PBEsol run on Zn2Ga2O5 (R3m) finished: E_form = -1.7 eV per atom
RPA@r2SCAN run on chalcopyrite-type CuPN2 finished: E_form = -0.2 eV per atom
r2SCAN run on NbTaGa (P63/mmc) finished: E_form = -0.2 eV per atom
HSE06 run on CoMoAs2 (P6_3/mmc) (remark: doubtful: it includes the strain energy of another functional's geometry) finished: E_form = -0.3 eV per atom
r2SCAN run on Pd2In3 (P-3m1) finished: E_form = -0.6 eV per atom; vs experiment: formation enthalpy = -276.1 kJ/mol (powder, 320 K, tin solution calorimetry)
RPA@r2SCAN run on SbRh3 (Pm-3m) finished: E_form = -0.3 eV per atom
HSE06 run on LiIrNiGa (F-43m) (remark: doubtful: it includes the strain energy of another functional's geometry) finished: E_form = -0.4 eV per atom
MS-B86bl run on MgZr2 (R-3m) (remark: doubtful: it includes the strain energy of another functional's geometry) finished: E_form = 0.0 eV per atom
r2SCAN run on Y2RuZnC (P4/mmm) finished: E_form = -0.5 eV per atom
r2SCAN run on TaW (Pm-3m) finished: E_form = -0.1 eV per atom
SCAN+rVV10 run on Ta6AlGa (Amm2), 1 + 1 superlattice (remark: doubtful: it includes the strain energy of another functional's geometry) finished: E_form = -0.2 eV per atom
OFR2 run on zircon-type ScPO4 (I41/amd) (remark: doubtful: it includes the strain energy of another functional's geometry) finished: E_form = -2.9 eV per atom
PBEsol run on ZrTiNb4Cd2 (Pmmm), SL with (m, n) = (2, 2) finished: E_form = 0.1 eV per atom
RPA@PBEsol run on D03 Fe3Al (remark: doubtful: it includes the strain energy of another functional's geometry) finished: E_form = -0.2 eV per atom; vs experiment: formation enthalpy = -78 kJ/mol (assessed experimental data)
optPBE-vdW run on PtAuAl (Cmmm), SL with (m, n) = (1, 1) finished: E_form = -0.6 eV per atom
LAK run on Hf2Ga (I4/mcm) (remark: doubtful: it includes the strain energy of another functional's geometry) finished: E_form = -0.4 eV per atom
r2SCAN run on NbPt2 (Immm) finished: E_form = -0.8 eV per atom
r2SCAN+D3(BJ) run on Nb2Pd3Pt3 (Pmmm), SL with (m, n) = (1, 1) finished: E_form = -0.6 eV per atom
r2SCAN run on Ti6GeSb (Amm2), 1 + 1 superlattice finished: E_form = -0.4 eV per atom
LDA run on CuAl2Ru2 (P4/m), SL with (m, n) = (1, 1) (remark: doubtful: it includes the strain energy of another functional's geometry) finished: E_form = -0.4 eV per atom
PET-OMat-S (machine-learned potential) run on RuPt4Au (Amm2) finished: E_form = 0.1 eV per atom
r2SCAN run on CuCNSe (P6_3mc) finished: E_form = 0.2 eV per atom
HSE06 run on TaPt3 (P-6m2) finished: E_form = -0.4 eV per atom
OFR2 run on CdY3Al2 (P4/mmm) (remark: doubtful: it includes the strain energy of another functional's geometry) finished: E_form = -0.4 eV per atom